m-HfO$_{2}$ (-3% uniaxial strain along [010]) was studied in PET-OMAD-S (machine-learned potential), where its strain energy equals 7.617 meV/atom and its σ (uniaxial, tension positive) equals -6.851 GPa. TaCu$_{2}$TlS$_{4}$ (space group #40) (+1.2% biaxial strain in the (001) plane) was studied in DFT-PBEsol, where its longest center-to-vertex distance in the Tl coordination polyhedron equals 3.083 angstrom and its ε$_{⊥}$ (normal to the (001) plane) equals -0.075 %. YRu2RhSi2 (space group Cmmm) (+3.38% shear strain between [100] and [001]) was studied in DFT-PBEsol, where its near-Fermi-level density of states (DOS, window half-width ≈ 0.2 eV) equals 0.660 states/eV per atom, its strain energy equals 6.588 meV/atom and its shear stress τ equals 3.961 GPa. Within PET-OMat-S (machine-learned potential), NaAgCl2 (space group R-3m) is found to have a V/N of 22.6 Å³ per atom. Within DFT-PBE, Al$_{4}$N$_{3}$P (space group #156) (remark: doubtful: it includes the strain energy of another functional's geometry) is found to have a ΔE$_{f}$ of -0.92 eV per atom. InAg$_{4}$Mg$_{3}$ (space group #166) (-0.5% biaxial strain in the (0001) plane) was studied in DFT-r2SCAN, where its V/N equals 18.2 Å³ per atom. NiRu (space group #166) (-1% biaxial strain in the (0001) plane) was studied in DFT-PBE, where its a equals 2.594 angstrom, its unit-cell parameter c equals 12.69 angstrom, its ρ$_{calc}$ equals 10.77 g/cm³, its average nearest-neighbor distance equals 2.592 angstrom, its minimum first-shell distance around Ru equals 2.592 angstrom and its longest center-to-vertex distance in the Ru coordination polyhedron equals 2.594 angstrom. Within DFT-PBE, Ta$_{3}$HfC$_{2}$As$_{2}$ (space group #156) is found to have a ΔE$_{f}$ of -0.31 eV per atom. ordered W$_{0.5}$Mo$_{0.5}$S$_{1.5}$Se$_{0.5}$ (space group #156) (-3% uniaxial strain along [1-100]) was studied in PBE+D3(BJ), where its V/N equals 17.6 Å³ per atom. PtCo$_{3}$Si$_{8}$ (space group #47) was studied in GFN1-xTB (tight binding), where its incompressibility equals 149 GPa. Within DFT (LDA), Sn$_{2}$Cd$_{3}$Se$_{2}$Te$_{3}$ (space group #107) (at 2 GPa) is found to have a near-Fermi-level density of states (DOS, window half-width ≈ 0.2 eV) of 0.223 states/eV per atom. Al3InSb2As2 (space group Pmm2) was studied in SCAN, where its hole conductivity effective mass (directional harmonic mean) equals 0.164 m_e. MgMnS2 (space group P-4m2) was studied in r2SCAN+rVV10, where its net magnetization equals 0.00 Bohr magnetons per atom. NiCoFe$_{2}$ (space group #10) was studied in DFT-r2SCAN, where its net magnetization equals 2.02 Bohr magnetons per atom. Within DFT-r2SCAN, CsKMgTe2 (space group P-4m2) is found to have an incompressibility of 21 GPa. ordered Ge$_{0.5}$Si$_{0.5}$O$_{2}$ (space group #65) (-1.2% uniaxial strain along [100]) was studied in DFT-PBE, where its strain energy equals 1.981 meV/atom and its σ (uniaxial, tension positive) equals -5.562 GPa. Within SevenNet-l3i5 (machine-learned potential), V$_{2}$CuAuSe$_{4}$ (space group #187) (at 5 GPa) is found to have a V/N of 17.9 Å³ per atom. In$_{3}$PAs$_{2}$ (space group #119) was studied in DFT (LDA), where its ΔE$_{f}$ equals -0.20 eV per atom. Zn$_{3}$Pb$_{5}$S$_{7}$Se (space group #156) was studied in DFT-PBE, where its ρ$_{calc}$ equals 5.456 g/cm³, its average nearest-neighbor distance equals 2.592 angstrom, its a equals 4.010 angstrom, its unit-cell parameter c equals 33.57 angstrom and its mean distance d$_{avg}$ of the 4 nearest atoms from the Pb site equals 2.906 angstrom. Within optB88-vdW, ordered ZnTe$_{0.25}$S$_{0.25}$Se$_{0.5}$ (space group #156) is found to have a calculated minimum direct band gap of 0.299 eV. Si$_{2}$O$_{3}$H$_{2}$ (space group #148) (+2.4% uniaxial strain along [0001]) was studied in PET-OMAD-S+D3(BJ) (machine-learned potential), where its V/N equals 11.7 Å³ per atom. Experimentally, unstrained Si2O3H2 (R-3) has a volume of 12.79 Å³/atom (100 K, diffraction). L12 InPt$_{3}$ (space group #221) was studied in DFT-PBE, where its wavenumber of the lowest-lying optical phonon at the Brillouin zone centre (negative if imaginary) equals 94.08 cm^-1. Within SCAN, IrSe$_{2}$ (space group #164) (+2.4% biaxial strain in the (0001) plane) (remark: doubtful: it includes the strain energy of another functional's geometry) is found to have a strain energy of 16.41 meV/atom. AlVB$_{4}$ (space group #47) was studied in MACE-MPA-0 (machine-learned potential), where its incompressibility equals 295 GPa.